Computed values

When Si0.70Ge0.30 (alloy, amorphous) is measured, the optical gap is 1.5 eV (film, hydrogenated (a-Si1-xGex:H)). According to PBEsol0, Ge3Si7 (Imm2, #44) (pressure: 2 GPa) has a calculated electronic band gap of 1.54 eV.
At the PBEsol level, MnFeCo3Ni3 (P4mm, #99) (+2% uniaxial deformation along [110], cell otherwise fixed) shows an average distance from each atom to its closest neighbor of 2.453 Å, a minimum distance from Ni to its nearest neighbors of 2.462 Å and a distance from Ni to its farthest first-shell neighbor of 2.513 Å.
According to PBE, HfZr3S8 (I-42m) (at 1 GPa) has a harmonic mean of the directional hole effective masses of 0.453 m_e.
At the PBEsol level, an atomically thin sheet of GeS shows an electron effective mass of 0.17 m_e.
According to PET-OMAD-S (machine-learned potential), Al2PAs (P3m1) has a cell volume per atom of 21.6 Å^3/atom.
At the PBEsol level, GaAlP2 (Cm, #8) (same cell size and shape as InAlP2) shows an average distance from each atom to its closest neighbor of 2.452 Å and a Ga-site bond length averaged over the 4 nearest neighbours of 2.453 Å.
According to PET-OMat-S+D3(BJ) (machine-learned potential), Ga3Sc2InN6 (P3m1, #156) has a formation energy per atom of -0.74 eV/atom.
At the r2SCAN level, MgHg2SeTe2 (P3m1, #156) (shear strain of +0.75% between the [0001] and [11-20] directions) shows an energy difference ΔE with respect to the unstrained lattice of 0.069 meV per atom and a shear stress component of 0.089 GPa.
In the lab, NiS (P63/mmc) shows a volume of 13.60 Å³/atom (diffraction). According to LDA, alpha-NiS (P63/mmc) has a cell volume per atom of 12.3 Å^3/atom.
According to PBE, Pb4Te3S (Cmmm, #65) has a density of states within about 0.4 eV of the Fermi energy of 0.298 states/eV per atom.
According to HSE06@PBE, ZnAl2Se2Te2 (C2, #5) has a calculated electronic band gap of 2.21 eV.
Measurements on In2Ge2O7 (C2/m) at ambient pressure find a band gap of 4.43 eV. At the TPSS level, thortveitite-type In2Ge2O7 (C2/m, #12) (pressure: 15 GPa) shows a calculated electronic band gap of 2.66 eV.